* cubic boron monophosphide, -2.4% equibiaxial strain in (001): GGA-PBEsol mean electron mass 0.31 electron masses [experiment: unstrained BP (zincblende, F-43m): electron mass 0.67 m_e (300 K)]
* BeZnS2 in P3m1, +1% uniaxial strain along [0001]: LDA (VWN) mean electron mass 0.47 electron masses
* B1 strontium monotelluride, +1.6% (001) biaxial strain, out-of-plane dimension fixed: GLLB-SC (remark: doubtful) mean electron mass 0.37 electron masses
* ZnSiN2 in P3m1, +2% biaxial strain in the (0001) plane: PBE+D3(BJ) mean electron mass 0.26 electron masses
* Li4Zn4P3N in P-43m, No. 215: GGA-PBEsol (remark: doubtful: the gap is so narrow that the bands may be inverted) mean electron mass 0.09 electron masses
* cristobalite-type BPO4 in I-4: WC mean electron mass 0.86 electron masses
* sodium bromide in Fm-3m, No. 225, using the NaCl cell parameters: GGA-PBEsol mean electron mass 0.29 electron masses
* bismuth oxyselenide in I4/mmm, No. 139, +2.25% equibiaxial strain in (001): PBE+D4 (remark: doubtful: the gap is so narrow that the bands may be inverted) mean electron mass 0.14 electron masses [experiment: unstrained Bi2O2Se (tetragonal anti-ThCr2Si2 type, I4/mmm): electron mass 0.17 m_e (single crystal, in the basal plane, Shubnikov-de Haas)]
* K2NaRhF6 in Fm-3m: vdW-DF-cx mean electron mass 1.92 electron masses
* In4P3Sb in I-42m, No. 121: GGA-PBEsol (remark: doubtful: the gap is so narrow that the bands may be inverted) mean electron mass 0.02 electron masses
* LuScP2O8 in I-4m2: GGA-PBE mean electron mass 3.28 electron masses
* magnesium aluminium oxide spinel in Fd-3m, No. 227, -3% equibiaxial strain in (001): GGA-PBEsol mean electron mass 0.38 electron masses